Computed values

1. potassium copper phosphide K$_2$CuP (Cmcm): GGA-PBEsol G$_{Hill}$ 12.05 GPa, aggregate Young's modulus Y (VRH) 31.19 GPa, ν (Hill average) 0.295, longitudinal sound speed in the polycrystalline material 3.833 km s⁻¹, transverse acoustic velocity v$_T$ in polycrystalline form 2.067 km s⁻¹
2. BN (F$\bar{4}$3m), +1.2% [001] uniaxial strain: GGA-PBEsol G$_{Hill}$ 382.8 GPa, aggregate Young's modulus Y (VRH) 856.8 GPa, strain energy per atom 1.874 meV per atom, uniaxial stress σ (positive in tension) 8.704 GPa, ν (Hill average) 0.119 [experimental value: unstrained BN (cubic, F-43m): Young's modulus 850 GPa (ceramic, 298 K), Poisson's ratio 0.12 (polycrystal, 298 K); unstrained BN (zincblende, F-43m): shear modulus 410 GPa (ceramic, resonance ultrasound spectroscopy with micromechanics correction)]
3. hafnium zirconium nitride HfZr$_2$N$_3$ (I4/mmm): PET-OMAD-S (machine-learned potential) G$_{Hill}$ 144.1 GPa, aggregate Young's modulus Y (VRH) 363.5 GPa, elastic stiffness constant C$_{11}$ 432.8 GPa, elastic stiffness constant C$_{12}$ 221.2 GPa, elastic stiffness constant C$_{13}$ 108.9 GPa, elastic stiffness constant C$_{33}$ 541.9 GPa
4. Pb$_2$MgSe$_2$Te (I4/mmm): PET-MAD-S 1.6 (machine-learned potential) G$_{Hill}$ 17.01 GPa, aggregate Young's modulus Y (VRH) 45.60 GPa, elastic stiffness constant C$_{11}$ 81.50 GPa, elastic stiffness constant C$_{12}$ 43.99 GPa, elastic stiffness constant C$_{13}$ 18.19 GPa, elastic stiffness constant C$_{33}$ 104.1 GPa
5. rutile HfO$_2$: GGA-PBEsol G$_{Hill}$ 105.9 GPa, aggregate Young's modulus Y (VRH) 275.2 GPa, elastic stiffness constant C$_{11}$ 283.3 GPa, elastic stiffness constant C$_{12}$ 202.3 GPa, elastic stiffness constant C$_{13}$ 157.3 GPa, elastic stiffness constant C$_{44}$ 105.1 GPa [experimental value: HfO2 (P21/c): shear modulus 109.2 GPa (powder, sonic resonance at room temperature); HfO2 (monoclinic, P21/c): Young's modulus 240 GPa (298 K)]
6. AlIn$_2$P$_2$As (I$\bar{4}$m2): PET-OMAD-S (machine-learned potential) G$_{Hill}$ 30.61 GPa, aggregate Young's modulus Y (VRH) 79.60 GPa, elastic stiffness constant C$_{11}$ 115.4 GPa, elastic stiffness constant C$_{12}$ 31.54 GPa, elastic stiffness constant C$_{13}$ 52.72 GPa, elastic stiffness constant C$_{33}$ 92.29 GPa
7. pyrite-type OsS$_2$: PET-OMAD-S (machine-learned potential) G$_{Hill}$ 126.0 GPa, aggregate Young's modulus Y (VRH) 311.7 GPa, elastic stiffness constant C$_{11}$ 429.2 GPa, elastic stiffness constant C$_{12}$ 81.54 GPa, elastic stiffness constant C$_{44}$ 101.4 GPa, ν (Hill average) 0.237
8. ordered Na$_{0.25}$Li$_{0.75}$I (Pm$\bar{3}$m): PBE+D3 G$_{Hill}$ 15.11 GPa, aggregate Young's modulus Y (VRH) 37.20 GPa, frequency of the highest optical mode at Γ in the computed cell 195.5 1/cm, NaI–LiI mixing energy (Fm$\bar{3}$m endmembers as reference) 18.68 meV per atom, ν (Hill average) 0.231, longitudinal sound speed in the polycrystalline material 3.265 km s⁻¹
9. L10 NiCu (P4/mmm): PET-OMAD-S (machine-learned potential) G$_{Hill}$ 67.35 GPa, aggregate Young's modulus Y (VRH) 180.7 GPa, elastic stiffness constant C$_{11}$ 314.6 GPa, elastic stiffness constant C$_{12}$ 92.98 GPa, elastic stiffness constant C$_{13}$ 164.1 GPa, elastic stiffness constant C$_{33}$ 237.6 GPa [experimental value: Cu0.5Ni0.5 (alloy, Fm-3m): Young's modulus 200 GPa (film, homogeneous annealed foil, (111) texture, in-plane, microtensile test)]
10. Ge$_5$Si (I$\bar{4}$m2): PET-OMAD-S (machine-learned potential) G$_{Hill}$ 41.94 GPa, aggregate Young's modulus Y (VRH) 104.5 GPa, elastic stiffness constant C$_{11}$ 131.3 GPa, elastic stiffness constant C$_{12}$ 26.81 GPa, elastic stiffness constant C$_{13}$ 48.32 GPa, elastic stiffness constant C$_{33}$ 107.2 GPa
11. copper scandium gallium oxide Cu$_2$ScGaO$_4$ (R$\bar{3}$m), 1/1 SL: MACE-MPA-0 (machine-learned potential) G$_{Hill}$ 45.50 GPa, aggregate Young's modulus Y (VRH) 122.3 GPa, elastic stiffness constant C$_{11}$ 185.2 GPa, elastic stiffness constant C$_{12}$ 77.15 GPa, elastic stiffness constant C$_{13}$ 90.42 GPa, elastic stiffness constant C$_{33}$ 341.4 GPa
12. CaMg2C3N6 (C2/m): PET-OMAD-S (machine-learned potential) G$_{Hill}$ 28.51 GPa, aggregate Young's modulus Y (VRH) 77.24 GPa, frequency of the highest optical mode at Γ in the computed cell 2094 1/cm, CaCN$_2$–MgCN$_2$ mixing energy (R$\bar{3}$m endmembers as reference) 9.085 meV per atom, ν (Hill average) 0.354, longitudinal sound speed in the polycrystalline material 7.207 km s⁻¹
13. CoRuAl2 (P4/mmm), 1 + 1 superlattice: GGA-PBE G$_{Hill}$ 109.3 GPa, aggregate Young's modulus Y (VRH) 275.0 GPa, orientationally averaged unscreened plasma frequency 5.051 eV, Drude plasma frequency for light polarized in the basal plane 5.202 eV, Drude plasma frequency for light polarized along c 4.733 eV, ρ × λ (directional average) 10.04 10⁻¹⁶ Ω m²
14. rock-salt SrO (Fm-3m): GGA-PBEsol G$_{Hill}$ 59.92 GPa, aggregate Young's modulus Y (VRH) 148.2 GPa, elastic stiffness constant C$_{11}$ 185.4 GPa, elastic stiffness constant C$_{12}$ 48.13 GPa, elastic stiffness constant C$_{44}$ 54.72 GPa, frequency of the highest optical mode at Γ in the computed cell 308.7 1/cm [experimental value: shear modulus 58.7 GPa, Young's modulus 143 GPa (cubic, 293 K, polycrystal average from single-crystal data), C11 175.47 GPa (rock salt, 298 K), C12 46 GPa (298 K), C44 55.6 GPa (298 K)]
15. clausthalite (PbSe): GGA-PBE G$_{Hill}$ 27.47 GPa, aggregate Young's modulus Y (VRH) 69.02 GPa, elastic stiffness constant C$_{11}$ 116.7 GPa, elastic stiffness constant C$_{12}$ 12.37 GPa, elastic stiffness constant C$_{44}$ 17.36 GPa [experimental value: shear modulus 25.3 GPa (300 K, from measured sound speeds, ultrasonic pulse-echo), Young's modulus 65.2 GPa (rock salt, ultrasonic sound velocity), C11 124 GPa (cubic), C12 19 GPa (300 K), C44 15.91 GPa (298 K)]
16. copper aluminum rhodium oxide Cu$_3$Al$_2$RhO$_6$ (C2/m): GGA-PBEsol G$_{Hill}$ 69.49 GPa, aggregate Young's modulus Y (VRH) 184.9 GPa, frequency of the highest optical mode at Γ in the computed cell 710.6 1/cm, CuRhO$_2$–CuAlO$_2$ mixing energy (R$\bar{3}$m endmembers as reference) -11.46 meV per atom, ν (Hill average) 0.331, longitudinal sound speed in the polycrystalline material 6.821 km s⁻¹